| formula | symmetry | system | method | remark | result | measured |
|---|---|---|---|---|---|---|
| C12H10Cl2ZnN2O4 | P-1, #2 | +3% uniaxial strain along [100], other dimensions held | rVV10 | - | electron effective mass 2.93 m0 | - |
| CrNbCN | P4/mmm, #123 | - | PBEsol | - | cell parameter a 3.076 Å; lattice parameter c 4.190 Å; mass density 7.162 g/cm^3; mean nearest-neighbour distance 2.095 Å | - |
| C9H11NO3 | P1 | - | HSEsol | - | calculated band-gap energy 4.63 eV | - |
| Nb2MnAu9 | P4/mmm, #123 | - | optPBE-vdW | doubtful | atomic volume 18.2 Å^3/atom | - |
| Mn2FeIn3 | P4/mmm | - | PBEsol | - | net magnetic moment μ 0.37 μB per atom | - |
| TaCo2 | Fd-3m, #227 | +0.75% biaxial strain in the (001) plane | PBEsol | - | electronic DOS in a window of about ±0.2 eV centered on the Fermi energy 1.406 states/eV per atom; electron spin polarization in an energy window around EF -17.50 %; maximum site-projected spin moment 0.321 μ_B; strain energy 1.883 meV atom⁻¹; mean in-plane normal stress in the tension-positive convention 3.252 GPa | - |
| MgPt5Sn | P4/mmm, #123 | - | LDA | - | electronic DOS in a window of about ±0.2 eV centered on the Fermi energy 0.688 states/eV per atom | - |
| Fe2PtNi3 | P4/mmm, #123 | -2.4% biaxial strain in the (001) plane, other dimensions held | PBEsol+DMFT | - | calculated band-gap energy 0.00 eV | - |
| C6H6BrNO | P21 | - | HSE06+D3(BJ) | - | calculated band-gap energy 4.86 eV | - |
| Ti3NbAl2N2 | P3m1, #156 | - | LDA | - | electronic DOS in a window of about ±0.2 eV centered on the Fermi energy 0.469 states/eV per atom | - |
| Hg3Zn3S4Se2 | P3m1 | +0.75% uniaxial strain along [11-20] | PBEsol | - | atomic volume 23.3 Å^3/atom | - |
| Ta2Mo5 | C2/m, #12 | - | optB88-vdW | - | electronic DOS in a window of about ±0.2 eV centered on the Fermi energy 0.502 states/eV per atom | - |
| hcp nickel | - | -1.5% uniaxial strain along [0001] | r2SCAN-L | - | electronic DOS in a window of about ±0.2 eV centered on the Fermi energy 2.011 states/eV per atom; Fermi velocity averaged over the Fermi surface 2.122 10⁵ m/s; electron spin polarization in an energy window around EF -83.92 %; maximum site-projected spin moment 0.673 μ_B; strain energy 2.814 meV atom⁻¹; uniaxial stress (+ tensile, − compressive) -3.756 GPa | unstrained Ni (Fm-3m): ordered moment = 0.62 μB (for Ni, neutron scattering) |
| W2CrMn | Fm-3m, #225 | - | HSE06 | - | calculated band-gap energy 0.00 eV | - |
| Cd5Mg3S7Te | Cm, #8 | - | HSE06 | - | formation energy per atom -1.00 eV atom⁻¹ | - |
| Cr3Se4 | R-3, #148 | - | PBEsol+DMFT | - | largest lasting magnetic moment of any d shell in the paramagnetic regime 0.404 μ_B; maximum equal-time d-shell moment 1.992 μ_B; quasi-particle mass in units of the bare band mass 1.395 | - |
| L12 Fe3Ga | - | +1% uniaxial strain along [110] | MACE-MPA-0 (machine-learned potential) | - | atomic volume 12.3 Å^3/atom | unstrained Fe3Ga (Pm-3m): volume = 12.67 Å³/atom (diffraction) |
| PtSe5SF2 | P1, #1 | on the lattice of NiSe5SF2 | r2SCAN+rVV10 | - | electron effective mass 0.72 m0 | - |
| ZrTaCoSi2 | I-4m2, #119 | - | r2SCAN | - | bulk modulus 167 GPa | - |
| Au4Bi3Sb | I4/mmm, #139 | - | r2SCAN | - | mass density 12.80 g/cm^3; mean nearest-neighbour distance 2.891 Å; cell parameter a 5.846 Å; lattice parameter c 11.66 Å; mean distance between the bismuth site and the 6 closest atoms 2.928 Å | - |
| ZnInAsSe | R3m, #160 | +1.5% biaxial strain in the (0001) plane | r2SCAN | - | median photon energy hν for optical transitions 4.304 eV; strain energy 4.153 meV atom⁻¹; mean in-plane normal stress in the tension-positive convention 1.740 GPa | - |
| BaLaFe2O5 | P4/mmm, #123 | spins alternating (001) planes | PBEsol | - | electronic DOS in a window of about ±0.2 eV centered on the Fermi energy 0.802 states/eV per atom; electron spin polarization in an energy window around EF 5.55 %; maximum site-projected spin moment 3.242 μ_B; energy relative to the ferromagnetically initialized state 31.29 meV per Fe atom | - |
| SrMgAg2In2 | P-3m1, #164 | +0.5% biaxial strain in the (0001) plane | TM | - | electronic DOS in a window of about ±0.2 eV centered on the Fermi energy 0.433 states/eV per atom; strain energy 0.381 meV atom⁻¹; mean in-plane normal stress in the tension-positive convention 0.641 GPa | - |
| Mg4La4Zn3CdIn4 | P-43m, #215 | - | HSE06 | - | atomic volume 25.2 Å^3/atom | - |